Simulation summary

tetragonal GaNi5P (P4/mmm), biaxially strained by -0.8% in the (100) plane by HSE06 => calculated band-gap energy 0.00 eV
zinc-blende cadmium monosulfide by SevenNet-l3i5 (machine-learned potential) => average volume per atom 26.2 Å³/atom; vs observed: volume = 24.81 Å³/atom (diffraction)
Ca2LaTaO6 (R-3) by DD-r2SCANH => calculated minimum vertical band gap 6.418 eV
monoclinic C12H6N2O2S (P2_1/c), at a pressure of 4 GPa by r2SCAN+D4 => reciprocal of the direction-averaged inverse hole effective mass 1.836 mₑ
8H-ZnS (P63mc) by HSE06 => calculated minimum vertical band gap 3.323 eV; vs observed: band gap = 3.83 eV (8H)
GaAl3As2P2 (Pm) by GFN1-xTB (tight binding) => average volume per atom 21.8 Å³/atom
orthorhombic Al4Ni2TaTi (Pmm2) by HSE06 => average volume per atom 14.3 Å³/atom
rhombohedral ordered Hg0.4Zn0.6S0.4Te0.6 (R3m), +1.5% [1-100] uniaxial strain by r²SCAN => unit-cell parameter c 52.31 angstrom, density ρ 6.271 g/cm^3, ⟨dNN⟩ 2.532 angstrom, shortest bond length from Zn to its first coordination sphere 2.314 angstrom, distance from Zn to its farthest first-shell neighbor 2.637 angstrom, average transverse strain -0.485 %
tetragonal NiPd3Fe4 (I4/mmm), biaxially strained by +1.6% in the (001) plane by LDA (VWN) => total magnetic moment per atom 1.62 μ_B/atom
tetragonal AlPd7 (I4/mmm), biaxially strained by -1.6% in the (001) plane by r²SCAN (remark: doubtful) => E(ε) − E(0) 3.725 meV/atom
orthorhombic Bi3Pd8Sr4Sb (Fmm2), biaxially strained by +3% in the (010) plane by r²SCAN => DOS within ~0.4 eV of EF 0.433 states/eV per atom, E(ε) − E(0) 12.34 meV/atom, mean in-plane normal stress in the tension-positive convention 2.564 GPa
trigonal W3S2Se4 (P3m1), +0.5% [11-20] uniaxial strain by HSE06+D3 => calculated band-gap energy 1.18 eV
rhombohedral HfSeBr2 (R3m) by r²SCAN => E_form -1.02 eV/atom
cubic cadmium(II) selenide (F-43m) by GGA-PBEsol => average volume per atom 28.0 Å³/atom; vs observed: CdSe (P63mc): volume = 28.05 Å³/atom (diffraction)
manganese aluminium boride MAB phase (Cmmm), biaxially strained by +2.4% in the (100) plane by GGA-PBEsol => total magnetic moment per atom 0.19 μ_B/atom
BiCl3 (Pmmn) by DSH => calculated band-gap energy 5.12 eV